DFT results

Calculations on a (11-20) slab of ordered Si0.5Ge0.25Sn0.25 [P3m1] (H-terminated 8.1 Å slab) with DFT-PBEsol yield a slab thickness between the outermost non-H nuclei of 6.305 angstrom and a smallest separation between two non-hydrogen atoms of 2.359 angstrom.
Calculations on Sr3ZrTiRuO9 [P3m1] with DFT-r2SCAN yield a VRH Poisson's ratio of 0.276, a polycrystalline P-wave velocity of 7.398 km/s, a polycrystalline shear wave velocity of 4.114 km/s and a Debye temperature derived from elastic moduli of 584.6 K.
Calculations on Co3NiGeSi3 [Pm] with DFT-r2SCAN yield a density of states within about 0.4 eV of the Fermi energy of 0.395 states/eV per atom.
Calculations on the (11-20) surface of RbYS2 [R-3m] (4.1 Å film) with HSE06@PBE yield a valence band maximum below the vacuum level of 5.88 eV.
Calculations on TaVO5 [Pmc2_1] with DFT-r2SCAN yield a cell volume per atom of 11.9 Å³ per atom. In experiments on TaVO5 (Pnma), the volume is 16.19 Å³/atom (diffraction).
With DFT-PBEsol, we obtain for CoCu [P-6m2] a density of states within about 0.2 eV of the Fermi energy of 1.035 states/eV per atom, an average Fermi velocity of 3.193 10⁵ m/s, a near-E_F spin polarization of -68.22 %, a maximum spin magnetic moment on a single atom of 1.709 Bohr magnetons, a polycrystalline shear modulus in the Voigt-Reuss-Hill approximation of 74.59 GPa and a Hill-averaged Young's modulus of 199.4 GPa.
Calculations on a (1 0 0) slab of Ni2GaSb [Pmn2_1] (5.5 Å thick layer) with DFT-PBEsol yield a density of states within about 0.2 eV of the Fermi energy of 0.666 states/eV per atom.
Calculations on wurtzite MgTe [P6_3mc] with PET-MAD-S 1.6 (machine-learned potential) yield a cell volume per atom of 33.8 Å³ per atom. In experiments on it, the volume is 33.00 Å³/atom (diffraction).
Calculations on BaSr2TiMoO8 [R3m] with DFT-PBEsol yield a formation enthalpy of -2.81 eV atom⁻¹.
Calculations on W substituting for Zr in ZrTi3Si4 [Pm] (1 in 4) with DFT (LDA) yield an a-axis length of 4.996 angstrom, a length of lattice vector b of 3.629 angstrom, a unit-cell edge length c of 6.492 angstrom, an average distance from the dopant site to its 7 nearest neighbors of 2.612 angstrom and a ΔV_atom/V_atom of -1.740 %.
Calculations on a free-standing 2D crystal of InSbSTe2 [R3m] (1L) with MS2 (remark: doubtful: it includes the strain energy of another functional's geometry) yield a formation enthalpy of -0.19 eV atom⁻¹.
With DFT-PBE, we obtain for Ti incorporated on the Nb sublattice in Nb2CN [R-3m] (Ti doping level: 25%) a density of states within about 0.4 eV of the Fermi energy of 0.357 states/eV per atom.